Computed values

We ran LDA on HfFeCoNi in Pmm2 and found that its calculated band gap is 0.00 eV.
When AlBN$_{2}$ in R3m (+1% isotropic strain within the (0001) plane) is calculated with PBE0@PBE, the calculated band gap is 5.14 eV.
We ran PBEsol+U on ErNb in P-6m2 and found that its calculated band gap is 0.00 eV.
When a sheet of MoS2 is calculated with HSE06, the calculated band gap is 2.31 eV.
We ran PBEsol on the Ce-Pd-Ga compound CePd₂Ga₂ in P4/nmm (biaxially strained by +0.75% in the (110) plane) and found that its calculated band gap is 0.00 eV.
When 4H-SiC in P63mc (at 2 GPa) is calculated with GW (G₀W₀@PBEsol), the calculated band gap is 3.08 eV. As measured, SiC (4H, P63mc) at ambient pressure has a band gap of 3.2 eV (298 K).
We ran HSE06@PBE on Pb$_{2}$MoO$_{5}$ in C2/m and found that its calculated band gap is 3.94 eV. Measurements on Pb2MoO5 (C2/m) find a band gap of 4.25 eV (single crystal, optical absorption edge).
We ran PBE0@PBE on Ga$_{5}$AlN$_{6}$ in P3m1 (+1% strain along [11-20], no Poisson relaxation) and found that its calculated band gap is 4.05 eV.